Formula  Space group  Method  Average volume per atom [Å3/atom]  experimental value
V2Mn3Ge3  P63/mcm  DFT (r2SCAN)  14.6  -
Ga2Te3  Cc  r²SCAN+rVV10  31.2  -
TlMo3Te3  P63/m  r²SCAN+rVV10  25.8  volume = 25.20 Å³/atom (diffraction)
FeLiO2  Pna21  r²SCAN+U  11.0  -